Within DFT-PBEsol, cubic TiHfSr2O6 in Fm-3m is found to have a volume of 12.7 Å3/atom.
Within DFT-PBEsol, orthorhombic GeHf2O6 in C222 is found to have a volume of 21.7 Å3/atom.
hexagonal MoTaC2 in P-6m2 was studied in DFT (LDA), where its volume equals 10.6 Å3/atom.
Within DFT-PBEsol, tetragonal AlGa4PAs4 in I-4m2 is found to have a volume of 22.2 Å3/atom.
Sr2AgO4 in I4/mmm was studied in SevenNet-l3i5 (machine-learned potential), where its volume equals 15.2 Å3/atom.
Within MACE-MPA-0 (machine-learned potential), AlN in F-43m is found to have a volume of 10.7 Å3/atom. In experiments on AlN (P63mc), the volume is 10.43 Å³/atom (diffraction).
orthorhombic Cd4SeS2Te in Pmm2 was studied in Stillinger-Weber (force field), where its volume equals 27.6 Å3/atom.
orthorhombic PtPdGeSi in Pmn21 was studied in PET-MAD-S 1.6 (machine-learned potential), where its volume equals 15.6 Å3/atom.
In2Bi in P63/mmc was studied in PET-OMat-S (machine-learned potential), where its volume equals 29.6 Å3/atom.
alpha-quartz SiO2 in P3221 was studied in non-SCC DFTB (tight binding), where its volume equals 12.3 Å3/atom. As measured, SiO2 (P3221) has a volume of 12.55 Å³/atom (diffraction).
Within DFT-PBE, diamond cubic Si in Fd-3m is found to have a volume of 20.4 Å3/atom. In the lab, it shows a volume of 20.02 Å³/atom (diffraction).
Within MACE-MPA-0 (machine-learned potential), orthorhombic NiTiS2 in Imm2 is found to have a volume of 14.9 Å3/atom.
Within DFT-PBEsol, hexagonal elemental tin (Sn) in P63/mmc is found to have a volume of 34.8 Å3/atom. As measured, Sn (I41/amd) has a volume of 27.05 Å³/atom (diffraction).
Within DFT-PBEsol, hcp Zn in P63/mmc is found to have a volume of 14.2 Å3/atom. As measured, it has a volume of 15.21 Å³/atom (diffraction).
orthorhombic W2Nb3Ta3 in Pmmm was studied in DFT-r2SCAN, where its volume equals 17.4 Å3/atom.
Within MACE-MPA-0 (machine-learned potential), CuS in Cmcm is found to have a volume of 17.1 Å3/atom. In the lab, CuS (Cmcm) shows a volume of 16.71 Å³/atom (8 K, diffraction).
Within SevenNet-0+D3(BJ) (machine-learned potential), rhombohedral Sn2Rb2O3 in R-3m is found to have a volume of 23.0 Å3/atom. In the lab, Sn2Rb2O3 (R-3m) shows a volume of 23.07 Å³/atom (diffraction).
Within SevenNet-0 (machine-learned potential), NiCuAl2 in P4/mmm (remark: doubtful: it relaxed to a cell whose proportions differ from the given one's by over 8%) is found to have a volume of 12.8 Å3/atom.
cubic AlNb4Te8 in F-43m was studied in SevenNet-0 (machine-learned potential), where its volume equals 27.5 Å3/atom.
Within DFT-PBE, rhombohedral TiHfC2 in R-3m is found to have a volume of 11.4 Å3/atom.
Within MACE-MPA-0+D3(BJ) (machine-learned potential), monoclinic Al3GaAs4 in Cc is found to have a volume of 22.8 Å3/atom.
Within PBE+D3(BJ), rock-salt lutetium mononitride is found to have a volume of 12.9 Å3/atom. When it is measured, the volume is 13.53 Å³/atom (diffraction).
FeSi-type osmium monosilicide in P213 was studied in DFT-r2SCAN, where its volume equals 13.5 Å3/atom. In experiments on it, the volume is 13.22 Å³/atom (diffraction).
Within PBE+D3(BJ), hexagonal GaTe in P63/mmc is found to have a volume of 30.0 Å3/atom. Measurements on GaTe (C2/m) find a volume of 29.94 Å³/atom (diffraction).
Within DFT-PBE, α-tungsten monocarbide is found to have a volume of 10.5 Å3/atom. Measurements on it find a volume of 10.38 Å³/atom (diffraction).
tetragonal NbTiN2 in I41/amd was studied in DFT-PBEsol, where its volume equals 9.9 Å3/atom.
Within PBE+D3(BJ), monoclinic Sb4S3Te3 in P21/m is found to have a volume of 27.9 Å3/atom.
tetragonal silver gallium ditelluride (AgGaTe2) in I-42d was studied in DFT-PBEsol, where its volume equals 29.9 Å3/atom. Measurements on it find a volume of 29.51 Å³/atom (diffraction).
hexagonal PdCo in P-6m2 was studied in DFT-PBEsol, where its volume equals 12.8 Å3/atom.
Within PET-OMat-S (machine-learned potential), B3 aluminium antimonide is found to have a volume of 30.2 Å3/atom. In the lab, it shows a volume of 28.86 Å³/atom (diffraction).
Within DFT-PBEsol, BaSrLiReO6 in F-43m is found to have a volume of 12.6 Å3/atom.
Within DFT-PBEsol, tetragonal Sn3Si in I-42d is found to have a volume of 23.9 Å3/atom.